Simulation summary

DFT-r2SCAN predicts that Ga₃InPNAs₂ in Pmm2 has a formation energy of -0.26 eV atom⁻¹. rVV10 predicts that C₂H₄Sb₄ in Cc (P = 3 GPa) has an average volume per atom of 16.5 Å3/atom. PET-MAD-S 1.6 (machine-learned potential) gives V₆C₃N in R3 a lowest zone-center optical phonon frequency (negative if imaginary) of 163.1 1/cm. DFT-r2SCAN predicts that NbTaN₂ in Cm has a length of lattice vector a of 13.27 Å, a b of 3.163 Å, a length of lattice vector c of 5.464 Å, a density of 9.591 g cm⁻³, a mean nearest-neighbour distance of 1.972 Å and a β angle of the conventional unit cell of 114.3 degrees. TASK gives VSe in P63/mmc (+1% biaxial strain in the (0001) plane) (remark: not the ground state) a density of states N(E) averaged over approximately E_F ± 0.2 eV of 0.238 states/eV per atom, a mean carrier speed at the Fermi energy of 1.629 10⁵ m/s, a spin polarization ratio near the Fermi energy of 100 % and a largest single-site spin moment (m_max) of 2.785 μB. PET-OMat-S (machine-learned potential) gives Al₄Fe₂Mn in R3̄m (remark: not the ground state; without LO-TO splitting) a highest-frequency Γ mode without LO–TO splitting of 377 1/cm. DFT-r2SCAN gives Cd₃MgTe₄ in I4̄2m a hole effective mass m_h* harmonically averaged over directions of 0.279 m_e. DFT-HSE06 predicts that Sn₃Br₂I₄ in P3̄m1 (P = 2 GPa) has a calculated direct gap E_g,dir of 2.037 eV. DFT-r2SCAN predicts that AgSeO₂F in P2₁/m has a mean distance d_avg of the 7 nearest atoms from the Ag site of 2.649 Å. AM05 gives Ga₃AlN₄ in Amm2 a calculated electronic band gap of 2.39 eV. Measurements on Ga3AlN4 (alloy, P63mc) find a band gap of 3.95 eV (film, 106 nm, 300 K, spectroscopic ellipsometry). DFT-PBEsol predicts that BiAgCs₂Cl₆ double perovskite has a calculated electronic band gap of 1.59 eV. In experiments on BiAgCs2Cl6 (Fm-3m), the band gap is 2.77 eV (elpasolite (double perovskite), powder, indirect). DFT-r2SCAN gives GaTiIr₂ in Fm3̄m a formation energy of -0.77 eV atom⁻¹.